First-principles data

beta1-Ni₃Si, at 10 GPa by revPBE -> mean Fermi velocity 1.669 10⁵ m/s
ZrHf₅N₆ [#187] by LAK -> volume 12 Å³/atom
ordered Na₀.₈Li₀.₂F [#139] by PBEsol -> mean electron effective mass 0.62 m_e
VCuKN₂ [#115], -0.5% biaxial strain in the (001) plane by LDA (remark: doubtful) -> net magnetic moment 0.0 μB/atom
Au9HgSn2 [C2], +3% biaxial strain in the (001) plane, other dimensions held by PBE (remark: doubtful) -> energy relative to the unstrained cell 19.28 meV/atom
ordered InTe₀.₅S₀.₅ [#69], at 4 GPa by PET-MAD-S 1.6 (machine-learned potential) -> volume 26 Å³/atom
Fe₂KAs₂ [#139] by LDA -> calculated band gap 0.0 eV; vs experiment: band gap 0 eV (a metal, no gap)
PtVS₄ [#10] by PBE+D3(BJ) -> formation energy -0.6 eV/atom
wittichenite (BiCu₃S₃), -3.6% biaxial strain in the (100) plane, other dimensions held by PBE -> mean electron effective mass 0.89 m_e
Co₂Hf₃Si₃ [#63], +2% biaxial strain in the (001) plane by PBE -> volume 16 Å³/atom
Ti₂SnBa₃O₉ [#123], +0.8% uniaxial strain along [001] by PET-OMat-S (machine-learned potential) -> volume 14 Å³/atom
Sr₂Li₂CTe [#31], -1.6% uniaxial strain along [100] by PBEsol -> volume 22 Å³/atom